First-principles data

V2WMoS8 (Pmm2)
functional: PBE+D3(BJ)
volume: 16.8 Å³ per atom

hafnium monochloride (No. 166)
functional: DFT (LDA)
volume: 20.3 Å³ per atom

NiCo₂Si₆ (No. 164)
functional: DFT-PBEsol
volume: 12.7 Å³ per atom

Cu₅Ni (No. 12)
functional: EAM (force field)
volume: 11.8 Å³ per atom

MgPbCs₂Br₆ (No. 25)
functional: r²SCAN+rVV10
volume: 36.1 Å³ per atom

Ni₅Pd₂IrSi₈ (No. 6), uniaxial strain ε = +1.5% along [100]
functional: DFT-PBE
volume: 13.3 Å³ per atom

magnesium hafnate (No. 99)
functional: MACE-MPA-0 (machine-learned potential)
remark: doubtful: it relaxed to a cell whose proportions differ from the given one's by over 8%
volume: 14.8 Å³ per atom

cubic hafnium oxide (No. 225)
functional: SevenNet-0 (machine-learned potential)
volume: 10.9 Å³ per atom
measured: volume = 11.15 Å³/atom (diffraction)

SrRuO3 (Imma), +0.75% biaxial strain in the (001) plane
functional: PET-OMat-S (machine-learned potential)
volume: 12.5 Å³ per atom
measured: unstrained SrRuO3 (Pnma): volume = 12.08 Å³/atom (diffraction)

Pd₄GeSn (No. 187)
functional: MACE-MPA-0 (machine-learned potential)
volume: 16.4 Å³ per atom

brookite titanium dioxide (No. 61), (100) biaxial strain, ε = -1.5%
functional: GFN1-xTB (tight binding)
volume: 9.5 Å³ per atom
measured: unstrained TiO2 (Pbca): volume = 10.72 Å³/atom (diffraction)

CuGe₂N₃ (No. 36)
functional: PET-MAD-S 1.6 (machine-learned potential)
volume: 11.2 Å³ per atom

Fe₂Mn (No. 164), (0001) biaxial strain, ε = -0.75%
functional: DFT-PBE
volume: 11.2 Å³ per atom

ZnHgMgO₃ (No. 8), at 8 gigapascals
functional: PET-OMat-S (machine-learned potential)
volume: 13.2 Å³ per atom

MnRh2O4 (Fd-3m), -2.4% biaxial strain in the (001) plane
functional: CHGNet 0.3.0 (machine-learned potential)
volume: 11.8 Å³ per atom

NiPtV (No. 44), uniaxial strain ε = -2% along [100]
functional: MACE-MPA-0 (machine-learned potential)
volume: 13.1 Å³ per atom

CoNiO₂ (No. 166)
functional: DFT (r2SCAN)
volume: 9.5 Å³ per atom

SnSiO4 (Ima2)
functional: DFT-PBEsol
volume: 23.5 Å³ per atom

AlIn₂P₂As (No. 156), at 1 gigapascals
functional: PBE+D4
volume: 24.4 Å³ per atom

TiNi (No. 166)
functional: DFT-PBE
volume: 13.9 Å³ per atom
measured: TiNi (P21/m): volume = 13.73 Å³/atom (diffraction)

Ba3PbTi2O9 (P4mm), at 15 GPa
functional: DFT (r2SCAN)
volume: 12.7 Å³ per atom

Sn₄AgAuNi₄ (No. 6)
functional: SevenNet-l3i5 (machine-learned potential)
volume: 17.4 Å³ per atom

Fe2O3 (R-3c)
functional: rigid-ion Morse (force field)
volume: 9.5 Å³ per atom
measured: Fe2O3 (C2/c): volume = 10.07 Å³/atom (293 K, diffraction)

RuGe (No. 221), uniaxial strain ε = +2.4% along [001]
functional: DFT (LDA)
volume: 13.4 Å³ per atom

ZnMgO₂ (No. 160), (101̄0) biaxial strain, ε = -1.5%
functional: DFT-PBEsol
volume: 11.7 Å³ per atom

Zr2TiSiO8 (Cmmm)
functional: DFT-PBE
volume: 11.2 Å³ per atom

Mg₂Lu (No. 227)
functional: DFT-PBEsol
volume: 24.2 Å³ per atom

thortveitite-type indium disilicate
functional: DFT-PBEsol
volume: 12.1 Å³ per atom
measured: volume = 11.89 Å³/atom (300 K, diffraction)

defect chalcopyrite zinc gallium selenide (No. 82)
functional: PET-OMat-S+D3(BJ) (machine-learned potential)
volume: 23.8 Å³ per atom

AlMn₂ScC (No. 123), magnetic moments reversed on every other (100) plane
functional: DFT-PBEsol
volume: 12.6 Å³ per atom

beta-tin nitride, relaxed from P63/m
functional: DFT-PBE
volume: 17.2 Å³ per atom

niobium
functional: DFT-PBE
volume: 18.1 Å³ per atom
measured: volume = 17.98 Å³/atom (diffraction)